- CoC₂N₂SeS (Cm, no. 8): DFT-r2SCAN total magnetic moment per atom 0.4 μ_B/atom
- Ag₂SnPbBr₆ (Cm, no. 8): DFT-r2SCAN (remark: without LO-TO splitting) highest-frequency Γ mode without LO–TO splitting 155 cm⁻¹
- PbGeSeTe (R3m, no. 160): PET-MAD-S 1.6 (machine-learned potential) C44 22.03 GPa, polycrystalline Poisson's ratio ν (Hill average) 0.248, longitudinal acoustic velocity (polycrystalline average) 2.704 km/s, vt (polycrystal) 1.566 km/s, θD from the mean sound velocity 167.4 K
- InScAl₃N₅ (R3m, no. 160), keeping the InGaAl₃N₅ lattice: DFT-r2SCAN min. optical phonon freq. at Γ (imag. as negative) 56.03 cm⁻¹, direction-averaged optical dielectric constant 5.172, directionally averaged long-wavelength refractive index 2.274, birefringence (ne − no) -0.037
- MnCu (P4/mmm), on the lattice of MnPd: DFT-PBEsol mean density of states in a window of roughly ±0.4 eV centred on EF 0.678 states/eV per atom, maximum zone-centre vibrational frequency of the computational cell 207.1 cm⁻¹, highest spin magnetic moment among all atomic sites 3.684 μB
- Lu₂S₂Te (Immm, no. 71): DFT-PBEsol vt (polycrystal) 2.063 km/s, θD from the mean sound velocity 227.2 K
- NbVP (P6̄2m, no. 189): DFT (LDA) calculated E_gap 0.0 eV
- SrSnO₃ (R3̄, no. 148): DFT-HSE06 calculated E_gap 4.5 eV [lab value: SrSnO3 (Pnma): band gap 4.1 eV]
- KrCl₂ (P4₂/mnm, no. 136): mBJ (remark: doubtful) me* 1.65 m_0
- K₃ZnF₆ (P1̄, no. 2), biaxial ε∥ = -1.5%, (001) plane: DFT-PBEsol (remark: without LO-TO splitting) highest-frequency Γ mode without LO–TO splitting 442 cm⁻¹
- GeSi8C (R3m), at 8 GPa: SG4 volume 17 Å³ per atom
- Cu3Te2 (P4mm), on the lattice of Ag3Te2: DFT-r2SCAN average nearest-neighbor distance 2.575 Å, average distance from the Cu site to the atoms in its nearest-neighbour shell 2.804 Å